RPA@PBEsol gives trigonal vanadium(IV) telluride (P-3m1, No. 164) (remark: doubtful: it includes the strain energy of another functional's geometry) a ΔH$_f$ of -0.40 eV/atom.
HSE gives cubic HfNi$_4$Ag (F-43m, No. 216) a ΔH$_f$ of -0.24 eV/atom.
r²SCAN+D3(BJ) predicts that a nanosheet of InSb$_2$Se has a ΔH$_f$ of -0.14 eV/atom.
DFT-LDA predicts that tetragonal silicon(IV) selenide (I-42d, No. 122) has a ΔH$_f$ of -0.38 eV/atom. In the lab, SiSe2 (Ibam) shows a formation enthalpy of -0.61 eV/atom (298 K, thermochemical tables).
HSE predicts that orthorhombic lutetium monogermanide (Cmcm, No. 63) has a ΔH$_f$ of -0.88 eV/atom.
r²SCAN+D3(BJ) gives a nanosheet of ordered Ga$_{0.5}$Al$_{0.5}$Se$_{0.5}$S$_{0.5}$ a ΔH$_f$ of -0.82 eV/atom.
r²SCAN gives orthorhombic RuSb (Pnma, No. 62) a ΔH$_f$ of -0.16 eV/atom.
r²SCAN gives Mo3Ir (Pm-3n) a ΔH$_f$ of -0.09 eV/atom.